First-principles data

vdW-DF-C09 gives monoclinic Ta₇Mo [No. 12] a density of states within about 0.2 eV of the Fermi energy of 1.120 states/eV per atom.
SevenNet-0 (machine-learned potential) predicts that hexagonal CeFe₂Al₃ [No. 191] (remark: not the ground state) has a bulk modulus B of 100 GPa.
r2SCAN+D3(BJ) gives trigonal Ti₃S₄Te₂ [No. 156] a density of states within about 0.2 eV of the Fermi energy of 0.351 states/eV per atom.
PET-MAD-S 1.6 (machine-learned potential) gives monoclinic CaY₂Au₂AgIn₃ [No. 8] a vt (polycrystal) of 1.875 km/s and a Debye characteristic temperature from elastic data of 219.1 K.
PBEsol gives Co2AgAl4 [R-3m] (spins alternating (11-20) planes) an average volume per atom of 13.7 Å^3/atom.
HSE06 gives monoclinic ordered Sc₂Te₀.₇₅Se₂.₂₅ [No. 5] ((010)-plane biaxial strain: +1.5%) a calculated minimum direct band gap of 1.277 eV, a strain energy Es of 3.263 meV per atom and a mean in-plane stress σ∥ (positive = tensile) of 1.389 GPa.
r²SCAN gives orthorhombic Co₄Ni₂Pd₃ [No. 71] a net magnetization of 1.13 μB/atom.
MS-B86bl gives L12 Ni₃Sn [No. 221] (-1.2% [001] uniaxial strain) an average volume per atom of 12.5 Å^3/atom. Experiment gives unstrained Ni3Sn (Pm-3m) a volume of 13.03 Å³/atom (diffraction).
HSE06 gives CdHgS2 [Pna21] (+0.75% biaxial strain in the (001) plane) an a-axis length of 7.295 angstrom, a unit-cell edge length b of 8.416 angstrom, a cell length c of 6.764 angstrom, a density ρ of 6.032 g/cm^3, a mean nearest-neighbour (NN) spacing of 2.559 angstrom and a minimum distance from Hg to its nearest neighbors of 2.568 angstrom.
r²SCAN predicts that orthorhombic In₂Al₃N₄Sb [No. 44] has a density of states within about 0.2 eV of the Fermi energy of 0.131 states/eV per atom, a GH of 61.40 GPa, a Young's modulus E in the Hill approximation of 159.2 GPa, a Poisson's ratio from the Hill-averaged bulk and shear moduli of 0.296, a longitudinal wave speed cL in a polycrystal of 6.264 km/s and a vt (polycrystal) of 3.369 km/s.
EV93 predicts that orthorhombic Ag₂SiSe₃ [No. 36] has a directional harmonic mean hole mass ⟨1/mh*⟩⁻¹ of 0.800 m0.
PBEsol gives ScNbMnFe [F-43m] a bulk modulus B of 180 GPa.
MACE-MPA-0 (machine-learned potential) gives trigonal PbMnWO₆ [No. 149] (in the unit cell of BaMnWO₆) a GH of 31.37 GPa, a Young's modulus E in the Hill approximation of 80.95 GPa, a c11 of 162.1 GPa, a c12 of 61.38 GPa, a c13 of 20.86 GPa and a c33 of 88.82 GPa.
DD-RSH-CAM gives Li3TaO4 [I-43m] a calculated band gap of 7.58 eV. Measurements on Li3TaO4 (alloy, Fm-3m) find a band gap of 4.65 eV.
HLE17 predicts that trigonal Zr₃PtS₆Se₂ [No. 156] has a calculated minimum direct band gap of 1.096 eV.
HSE06 predicts that tetragonal IrPt₅Cu₄ [No. 123] has an average volume per atom of 13.8 Å^3/atom.